Computed values

Task: estimate the HSE06 result for alpha-niobium dioxide in I41/a, No. 88 (-0.5% biaxial strain parallel to (001)).
Answer: calculated smallest direct gap 1.611 eV, energy relative to the unstrained cell 0.781 meV/atom and mean in-plane stress, positive in tension -2.055 GPa

Task: estimate the LDA result for CaGaSbS in R3m, No. 160.
Answer: calculated smallest direct gap 0.529 eV

Q: What does HSE06 give for Na4GaBr5 in C2/m, No. 12 (in the Na4GaI5 lattice)?
A: The calculated smallest direct gap is 4.473 eV.

Q: What does HSE06 give for Cd4SnSTe2Se2 in C2/m (on the lattice of Pb4SnSTe2Se2)?
A: The calculated smallest direct gap is 1.475 eV.

Q: What does HSE06+D3(BJ) give for C6H4ClNO2 in P1 (at 2 GPa)?
A: The calculated smallest direct gap is 4.318 eV.

Task: estimate the HSE06 result for LuAlH6 in R-3m, No. 166.
Answer: calculated smallest direct gap 3.811 eV

Q: What does vdW-DF-C09 give for ordered Sc0.4In0.2Al0.4N in R3m, No. 160 (pressure: 1.5 GPa)?
A: The calculated smallest direct gap is 1.635 eV.

Q: What does GW (G0W0 from PBEsol) give for yttrium(III) selenide in P-3m1, No. 164 (+2.25% [1-100]/[0001] shear strain)?
A: The calculated smallest direct gap is 2.414 eV and the median energy of the optical transitions is 5.386 eV.

Task: estimate the PBEsol result for V2MoO8 in Cmm2, No. 35 (+0.75% [100] uniaxial strain).
Answer: calculated smallest direct gap 1.245 eV

Q: What does HSE06 give for SrMoSe4 in I41/amd, No. 141?
A: The calculated smallest direct gap is 1.329 eV and the hole mass (harmonic mean over directions) is 1.384 m_e.

Q: What does HSE06 give for CuAgSc2S3Te in Cm, No. 8 (in the CuAgAl2S3Te lattice)?
A: The calculated smallest direct gap is 1.531 eV and the hole mass (harmonic mean over directions) is 0.726 m_e.

Q: What does HSE06+D3(BJ) give for TiPt2S5Se in Cm, No. 8 (+0.75% [100] uniaxial strain)?
A: The calculated smallest direct gap is 1.406 eV.

Q: What does GLLB-SC give for Sn2HgC3N6 in C2/m, No. 12?
A: The calculated smallest direct gap is 3.078 eV.

Task: estimate the HSE06+D3 result for hafnium dichloride in Fmm2, No. 42.
Answer: calculated smallest direct gap 2.336 eV

Q: What does DD-RSH-CAM give for ordered Zr0.5Ti0.5NiSi in P-4m2, No. 115 (in the ZrTiPt2Si2 lattice)?
A: The calculated smallest direct gap is 0.384 eV.

Task: estimate the HSE06+D3(BJ) result for XeC2O4F2 in C2/m, No. 12.
Answer: calculated smallest direct gap 4.919 eV

Task: estimate the DD-RSH-CAM result for Ba4PbO5 in I4.
Answer: calculated smallest direct gap 4.550 eV

Q: What does B1WC give for RuFeP4 in P2/m, No. 10 (+2% equibiaxial strain in (001), other strain components zero)?
A: The calculated smallest direct gap is 1.660 eV.

Q: What does DSH give for C8O4Te2 in Pnnm (+2% biaxial strain in the (001) plane)?
A: The calculated smallest direct gap is 2.840 eV.

Q: What does evGW@r2SCAN give for KScIn2Br6 in R3, No. 146?
A: The calculated smallest direct gap is 5.662 eV.

When unstrained Li3PO4 (Pnma) is measured, the optical gap is 8.16 eV (single crystal, 293 K, optical absorption edge at K = 100 cm-1).
Task: estimate the PBEsol result for gamma-lithium phosphate (+1% biaxial strain parallel to (010)).
Answer: calculated smallest direct gap 5.768 eV

Q: What does GW (G0W0 from HSE06) give for GaBAs2 in P-4m2, No. 115?
A: The calculated smallest direct gap is 1.566 eV.

Q: What does mBJ give for PbGeTeO6 in P-6c2, No. 188?
A: The calculated smallest direct gap is 3.893 eV.

Q: What does HSE06@PBE give for Al2TaNbO8 in Cm (-2% biaxial strain in the (100) plane)?
A: The calculated smallest direct gap is 5.942 eV.

Q: What does ωB97X give for Au4CdHgBr8 in Amm2?
A: The calculated smallest direct gap is 7.067 eV and the median energy of the optical transitions is 12.27 eV.

Task: estimate the PBEsol result for Ag2ZnIn2S5 in Cm, No. 8 (remark: doubtful: the gap is so narrow that the bands may be crossed or inverted).
Answer: calculated smallest direct gap 0.101 eV

Q: What does HSE06 give for Cs2PtBi2 in Cmcm, No. 63?
A: The calculated smallest direct gap is 1.037 eV and the hole mass (harmonic mean over directions) is 1.489 m_e.

Q: What does rSCAN give for beta-cesium lead bromide (-2% [100] uniaxial strain)?
A: The calculated smallest direct gap is 2.214 eV.

Task: estimate the HSE06+D3 result for InGa7Te3Se5 in P3m1 (-1.5% biaxial strain in the (0001) plane).
Answer: calculated smallest direct gap 0.984 eV, energy relative to the unstrained cell 4.430 meV/atom and mean in-plane stress, positive in tension -1.614 GPa

Q: What does LAK give for Cd2GeSe4 in I-42m, No. 121?
A: The calculated smallest direct gap is 2.157 eV.

Task: estimate the r2SCANh result for Li5SbO5 in C2/m, No. 12.
Answer: calculated smallest direct gap 5.114 eV

Task: estimate the HSE06 result for CaMgPH in R-3m, No. 166 (+2% equibiaxial strain in (0001), other strain components zero).
Answer: calculated smallest direct gap 3.150 eV, hole mass (harmonic mean over directions) 0.434 m_e, energy relative to the unstrained cell 6.358 meV/atom and mean in-plane stress, positive in tension 2.758 GPa